First-principles data

crystal & space group & system & method & remark & theoretical band-gap energy [eV] & lab value \\
\hline
2H-stannic sulfide & - & - & r²SCAN+D3(BJ) & - & 1.54 & optical gap = 2.29 eV (300 K, piezoreflectance) \\
(11-20) wurtzite indium mononitride surface & P63mc, No. 186 & d_slab = 7.1 Å & HSE06 & - & 1.30 & bulk InN (P63mc): band gap = 0.7 eV (approximate) \\
InGa2N3 & Cmc21 & (100) surface, 9.9 Å film & HSE06@PBE & - & 2.32 & - \\
(100) MnP-type platinum monogermanide surface & Pnma, No. 62 & d_slab = 5.8 Å & PBE & - & 0.00 & bulk PtGe (B31, Pnma): band gap = 0 eV (a metal, no gap) \\
Cu4Zn & I4/m & (110) surface, 12.3 Å film & PBE & - & 0.00 & - \\
ScGaS3 & R3c & - & LDA & - & 1.26 & - \\
antifluorite K2ReCl6 & Fm-3m & - & PBE & not the ground state & 1.05 & - \\
B2 muriate of potash & - & - & HSE06@PBE & - & 6.09 & KCl (rocksalt, Fm-3m): band gap = 8.4 eV \\
BaLaGaO4 & I4mm & (100) surface, 6.0 Å film & PBE0@PBE & - & 3.24 & - \\
(100) ordered Ge0.5SiSn0.5C surface & Imm2, No. 44 & d_slab = 9.3 Å & rev-vdW-DF2 & - & 0.00 & - \\
orthorhombic GeS & Pnma & sheet, 2 layers & HSE06@PBE & - & 1.95 & GeS (Pnma): band gap = 1.6 eV (nanostructure, 60 layers, absorption edge) \\
wurtzite zinc telluride & - & - & r2SCAN & - & 1.71 & ZnTe (P63mc): band gap = 2.3 eV (nanostructure, micro-photoluminescence of single nanowires at room temperature) \\
YSc2InN4 (yttrium scandium indium nitride) & I-4m2, No. 119 & (100)-oriented surface, d_slab = 6.9 Å & PBEsol & - & 0.87 & - \\
tetragonal hafnium(IV) oxide & - & - & rev-vdW-DF2+U & - & 4.51 & HfO2 (monoclinic, P21/c): band gap = 5.8 eV \\
orthorhombic PdS2 & Pbca & (010) surface, 8.4 Å film & PBE & doubtful: the gap is so narrow that the bands may be crossed or inverted & 0.14 & bulk PdS2 (Pbca): band gap = 0.8 eV (powder, upper end of quoted experimental range 0.7-0.8 eV) \\
(10-10) wurtzite gallium mononitride surface & - & d_slab = 8.3 Å & PBE+D4 & - & 1.66 & bulk GaN (2H, P63mc): band gap = 3.4 eV \\